Computed values

Li₂TlAlSe₄ [No. 82] ((001) biaxial strain, ε = -3%) was studied in r2SCAN, where its strain perpendicular to the (001) plane equals 3.527 %.
YAuZnIn [No. 216] was studied in PBEsol, where its softest optical mode frequency at q = 0 (negative if unstable) equals 94.26 cm-1, its electron-phonon coupling constant λ equals 0.413 and its electron MFP at room temperature equals 9.310 nm.
Sb₄O₂S₂TeSe [No. 8] (under uniaxial strain of -1% in the [010] direction) was studied in DD-RSH-CAM, where its theoretical band gap E_g equals 1.18 eV.
Within PBEsol, copper selenophosphate (Cu₃PSe₄) [No. 215] ((001) biaxial strain, ε = +0.5%) is found to have an average DOS within approximately ±0.2 eV of the Fermi level of 0.334 states/eV per atom, a strain energy per atom of 0.230 meV per atom and a mean in-plane stress σ_∥ (positive = tensile) of 0.345 GPa.
Within HSE06, Cu₃NbS₂Te₂ [No. 35] is found to have a theoretical band gap E_g of 1.72 eV.
Within mBJ, ZrVI6 [P-31m] (remark: not the ground state) is found to have a magnetic moment of 0.38 μB per atom.
Within r2SCAN+D3(BJ)-ATM+SOC, CsCdYF₆ [No. 149] is found to have a m_e* of 0.64 m₀.
Within PET-OMat-S (machine-learned potential), PbSiS₄ [No. 82] is found to have a bulk modulus B_0 of 12 GPa.
Within PBEsol, PbVO₂H [No. 123] (in the BaVO₂H lattice) is found to have an average DOS within approximately ±0.2 eV of the Fermi level of 0.442 states/eV per atom, an electron spin polarization in an energy window around E_F of 54.57 % and a highest spin magnetic moment among all atomic sites of 1.325 μB.
Within r2SCAN+rVV10, HfFe₄Pd [No. 216] (shear strain of +2.25% between the [110] and [001] directions) is found to have a magnetic moment of 1.58 μB per atom.
wurtzite aluminum arsenide (at 1 GPa) was studied in PBEsol, where its softest optical mode frequency at q = 0 (negative if unstable) equals 65.33 cm-1, its average κ_L at room temperature equals 58.73 W/m·K, its lattice contribution to the thermal conductivity normal to the c axis at room temperature equals 58.27 W/m·K, its κ_L,c(300 K) equals 59.65 W/m·K and its κ_l,avg (300 K, no isotope scattering) equals 58.73 W/m·K. When AlAs (F-43m) at ambient pressure is measured, the thermal conductivity is 84 W/(m K) (bulk, approximate value). When AlAs (sphalerite, F-43m) at ambient pressure is measured, the thermal conductivity is 84 W/(m K) (300 K). When AlAs (zincblende, F-43m) at ambient pressure is measured, the thermal conductivity is 0.91 W/(cm K) (300 K).
Within r2SCAN, AuLiCuPSe₄ [No. 82] is found to have a ΔH_f of -0.35 eV atom⁻¹.
Within HSE03+SOC, SnSTe [No. 186] (under uniaxial strain of +2% in the [11̄00] direction) is found to have a theoretical band gap E_g of 0.00 eV.
Within MACE-MPA-0 (machine-learned potential), Nb₂Ni [No. 140] (remark: without LO-TO splitting) is found to have a maximum zone-center phonon frequency (no LO-TO splitting) of 252 cm-1.
Within r2SCAN+D3(BJ), Ga₃AlP₃N [No. 38] is found to have a ΔH_f of -0.49 eV atom⁻¹.
La₆Sb₃Se₂S [No. 12] was studied in mBEEF, where its average DOS within approximately ±0.4 eV of the Fermi level equals 0.497 states/eV per atom.
Within SCAN+rVV10, KTlS [No. 156] is found to have a m_e* of 0.29 m₀.
SrGe₂Br₆ [No. 12] was studied in SCAN+rVV10, where its mean atomic volume equals 31.7 Å3/atom.
Zr₂TiPt₃GeSi₂ [No. 44] was studied in HSE06, where its mean atomic volume equals 18.3 Å3/atom.
Within r2SCAN, ceria (cerium(IV) oxide) (remark: without LO-TO splitting) is found to have a maximum zone-center phonon frequency (no LO-TO splitting) of 436 cm-1. In the lab, it shows a highest zone-centre phonon of 465 cm⁻¹ (fluorite).
Sc4BiSb3Se4 [I4mm] was studied in vdW-DF-C09 (remark: doubtful: it includes the strain energy of another functional's geometry), where its ΔH_f equals -1.15 eV atom⁻¹.
Within PBEsol, Sn3Ge8Pb [P3m1] (-1.5% biaxial strain in the (11-20) plane) is found to have a strain energy per atom of 3.101 meV per atom and a mean in-plane stress σ_∥ (positive = tensile) of -1.452 GPa.
HgGaSSe [No. 160] was studied in vdW-DF-cx (remark: doubtful: it includes the strain energy of another functional's geometry), where its ΔH_f equals -0.27 eV atom⁻¹.
LaNbO4 [I41/a] was studied in MS-B86bl, where its mean atomic volume equals 14.4 Å3/atom. In the lab, LaNbO4 (C2/c) shows a volume of 13.95 Å³/atom (diffraction).
Within PBEsol, ordered VW₀.₅Mo₀.₅ [No. 225] (at 6 GPa) is found to have an average DOS within approximately ±0.2 eV of the Fermi level of 0.673 states/eV per atom and an average v_F of 6.600 10⁵ m/s.
Within optB88-vdW, PdCd [Pm-3m] (on the lattice of PdIn) is found to have an average DOS within approximately ±0.2 eV of the Fermi level of 0.427 states/eV per atom.
titanium orthosilicate (TiSiO₄) [No. 20] was studied in HSE06, where its mean atomic volume equals 20.3 Å3/atom.
BaHgIn₃ [No. 119] was studied in HISS, where its theoretical band gap E_g equals 0.00 eV.
AsTeBr [No. 186] was studied in PBEsol+D3(BJ), where its harmonic mean of the directional hole effective masses equals 0.436 m₀.
La2Se3 [P-3m1] was studied in r2SCAN (remark: without LO-TO splitting), where its maximum zone-center phonon frequency (no LO-TO splitting) equals 174 cm-1.
Sr₂TiPtO₆ [No. 87] was studied in MACE-MPA-0 (machine-learned potential), where its ΔH_f equals -2.48 eV atom⁻¹.
ordered In₀.₄Al₀.₆Sb [No. 160] was studied in PBEsol, where its softest optical mode frequency at q = 0 (negative if unstable) equals 27.15 cm-1.